Computed values

Crystal & Space group & System & Method & Remark & Average volume per atom [Å³/atom] & measured \\
\hline
Co$_{5}$Ge$_{6}$HfNi & Cmm2, #35 & at 15 GPa & r²SCAN & - & 12.0 & - \\
As$_{2}$Mg$_{4}$Se & P4/mmm, #123 & - & LDA & - & 21.9 & - \\
Si2GeSn & P3m1 & +3% uniaxial strain along [11-20] & LDA & - & 23.8 & - \\
AgAuTe & Cmcm, #63 & -1.5% uniaxial strain along [001] & PET-OMat-S+D3(BJ) (machine-learned potential) & doubtful: it relaxed to a cell whose proportions differ from the given one's by over 8% & 23.7 & - \\
CaLi$_{4}$N$_{2}$ & I4$_{1}$/amd, #141 & +1.2% biaxial strain in the (001) plane & PBE+D3(BJ) & - & 12.9 & - \\
Mg$_{2}$O$_{5}$Zn$_{3}$ & R3m, #160 & - & PET-OMat-S (machine-learned potential) & - & 12.3 & - \\
In3AlAs4 & R3m & +1.5% biaxial strain in the (0001) plane & PBEsol & - & 27.9 & - \\
Ca2HfSnO6 & Amm2 & - & PBE & - & 13.9 & - \\
HfO$_{6}$Sr$_{2}$Zr & P4/mmm, #123 & - & PBEsol & - & 13.9 & - \\
AgCuO2 & C2/m & -1% biaxial strain in the (001) plane & PET-OMAD-S (machine-learned potential) & - & 11.8 & unstrained AgCuO2 (R-3m): volume = 12.39 Å³/atom (diffraction) \\
B2 CoFe & - & -2% uniaxial strain along [110] & MEAM (force field) & - & 11.6 & unstrained CoFe (Pm-3m): volume = 11.66 Å³/atom (diffraction) \\
vanadium(IV) oxide(R) & - & spins ferromagnetic & WC & - & 9.7 & VO2 (P42/mnm): volume = 9.77 Å³/atom (diffraction) \\
CaCo$_{4}$Si$_{4}$Zr & C2/m, #12 & -1.5% uniaxial strain along [010] & PBEsol & - & 13.7 & - \\
CoMnNi$_{3}$Pd$_{3}$ & P$\bar{4}$m2, #115 & - & SevenNet-l3i5 (machine-learned potential) & - & 12.9 & - \\
Al$_{3}$CuPtTi & Amm2, #38 & at 1.5 GPa & PBEsol & - & 14.2 & - \\
diamond cubic elemental tin & - & - & PBE & - & 36.5 & volume = 34.19 Å³/atom (diffraction) \\